Computed values

According to DFT (PBEsol), A15 Nb3Al (Pm-3n) has a density of states within about 0.4 eV of the Fermi energy of 1.256 states/eV per atom. At the AM05 level, Sn-site Lu in kesterite Cu$_2$ZnSnS$_4$ (1 in every 4 substituted) shows an energy of substitution of -2.8 eV. According to SOGGA, tetragonal Co1 Pt5 (P4/mmm) has a total magnetic moment per atom of 0.5 μB/atom. According to HSE06 hybrid DFT, N-site O (next to 3 Mg, 2 Ta and 1 Ti) in rhombohedral Mg4 N8 Ta3 Ti1 (R$\bar{3}$m) (1 in every 16 substituted) (remark: doubtful: the cell isn't fully relaxed) has an energy of substitution of -1.9 eV. According to DFT (PBEsol), the (11-20) surface of CaZnSbH (R3m) (4.3 Å film) has a theoretical direct band gap of 1.680 eV. According to sX-LDA, orthorhombic Mo3 S4 Te4 W1 (Pmm2) has a theoretical max. energy gap near E$_F$ of 0.898 eV and a theoretical E$_{LUMO}$ − E$_{HOMO}$ of 0.898 eV. At the BEEF-vdW level, Al-site Si in tetragonal Al1 Pd9 Ti2 (P4/mmm) (1 in every 4 substituted) shows an energy of substitution of 0.9 eV. According to LDA (VWN), TaCrP (P-62m) has a density of states within about 0.4 eV of the Fermi energy of 0.784 states/eV per atom and a largest single-site spin moment (m$_{max}$) of 0.010 μ_B. At the r2SCAN+SOC level, BaPdO3 (C2/m) shows a V/N of 15 Å^3/atom. At the DFT (PBEsol) level, a neutral Ni vacancy in Ca3Ni2Zn2Sb4 (P-3m1) (33-atom cell, from the pure elements) shows a formation enthalpy of 0.3 eV. According to r2SCAN meta-GGA, B1 CdTe has an a-axis lattice constant of 6.087 Å, a calculated density of 7.070 g/cc, an avg. NN distance r$_{NN}$ of 3.043 Å and a mean Cd–neighbor distance (6 nearest neighbors) of 3.043 Å. Experiment gives CdTe (cubic, F-43m) a density of 5.87 g/cm³ (300 K). At the HISS level, the (100) surface of Co2Ni8Zn (C2/m) (18.2 Å film) (remark: doubtful: the cells may be in different spin or electronic states, so their differences needn't come from the stated change) shows a WF of 4.2 eV. At the HSE06 hybrid DFT level, triclinic Al11 O18 Rh1 (P1) (pair in the middle configuration) shows a minimum distance between the two rhodium atoms of 3.851 Å. At the r2SCAN meta-GGA level, Al-site Mn (13-fold site) in triclinic Al2 Fe3 Si3 (P$\bar{1}$) (1 in every 8 substituted) (remark: doubtful) shows an a-axis lattice constant of 4.585 Å, a unit-cell edge length b of 6.257 Å, a lattice parameter c of 7.383 Å, an average bond length at the dopant site (13 nearest neighbors) of 2.669 Å and a change in cell volume per atom of 0.299 %. At the HSE06 hybrid DFT level, tetragonal Fe2 N1 Ni1 Pt1 (P4/mmm) shows a largest single-site spin moment (m$_{max}$) of 3.243 μ_B. At the DFT-LDA level, the (110) facet of orthorhombic Ge3 Si2 Sn1 (Cmc2$_1$) (H-capped slab of thickness 7.9 Å) shows a theoretical band gap of 1.5 eV. According to DFT-LDA, Nb-site Ta in trigonal Mo1 Nb1 Se1 Te3 (P3m1) (1 in every 4 substituted) has a density of states within about 0.4 eV of the Fermi energy of 0.565 states/eV per atom, a net spin magnetic moment per cell of 0.003 μ_B and a largest single-site spin moment (m$_{max}$) of 0.001 μ_B. At the HISS level, a neutral Rh self-interstitial in trigonal Ga5 Rh1 Zr3 (P31m) (27 atoms/cell) shows a density of states within about 0.4 eV of the Fermi energy of 0.275 states/eV per atom. According to DFT (PBEsol), the (001) facet of tetragonal Pd4 Sb2 Y1 (P4$_2$/mnm) (t$_{film}$ = 4.3 Å) has a density of states within about 0.2 eV of the Fermi energy of 0.760 states/eV per atom. At the HSEsol level, Y-site Sc in β-Y$_2$Si$_2$O$_7$ (x_Sc = 25%) shows a theoretical max. energy gap near E$_F$ of 6.636 eV and a theoretical E$_{LUMO}$ − E$_{HOMO}$ of 6.636 eV. According to HSE06 hybrid DFT, the (110) facet of orthorhombic Ag1 Cu5 Ni2 (Pmm2) (t$_{film}$ = 10.4 Å) has a WF of 4.6 eV. According to r2SCAN meta-GGA, monoclinic Cl2 I4 Rb2 Th1 (C2/m) has an a-axis lattice constant of 13.47 Å, a unit-cell edge length b of 8.590 Å and a lattice parameter c of 6.677 Å. At the HSE12s level, orthorhombic Mg1 Mn1 S1 Te1 (Pmc2$_1$) shows a largest single-site spin moment (m$_{max}$) of 4.593 μ_B. According to AM05, monoclinic Ba1 F5 Y1 (C2/c) has a theoretical max. energy gap near E$_F$ of 7.365 eV and a theoretical E$_{LUMO}$ − E$_{HOMO}$ of 7.365 eV. According to r2SCAN meta-GGA, tetragonal Cu1 Na5 O2 S1 (P4/mmm) has an a-axis lattice constant of 4.511 Å and a lattice parameter c of 8.107 Å. Measurements on it find a = 4.55, c = 8.192 Å (diffraction). At the rev-vdW-DF2 level, Pt-site Sc (11-fold site) in trigonal Pt2 Si1 (P31m) (1 in every 18 substituted) shows a density of states within about 0.4 eV of the Fermi energy of 0.216 states/eV per atom. At the DFT (PBEsol) level, the (100) surface of CuSnSbSe3 (P21/m) (8.1 Å film) shows a theoretical band gap of 0.0 eV. At the DFT (PBEsol) level, a neutral vacancy on the Mo sublattice (next to 2 Mo, 4 Ta and 2 W) in orthorhombic Mo2 Ta3 W3 (Amm2) (relative to the pure elements, supercell of 32 atoms) shows a formation enthalpy of 4.2 eV. At the DFT (PBEsol) level, trigonal Hf1 S6 Zr2 (P$\bar{3}$m1) shows a V/N of 18 Å^3/atom. At the DFT (PBEsol) level, cubic Pb1 Te2 (Pa$\bar{3}$) shows a V/N of 37 Å^3/atom. At the DFT-LDA level, the (100) facet of monoclinic Nb3 Rh7 (C2/m) (t$_{film}$ = 6.9 Å) shows a WF of 4.3 eV. According to N12, Zr-site Sc in cubic Ba2 O6 Ti1 Zr1 (Fm$\bar{3}$m) (1 in every 4 substituted) (remark: doubtful) has a net spin magnetic moment per cell of 0.325 μ_B and a largest single-site spin moment (m$_{max}$) of 0.029 μ_B.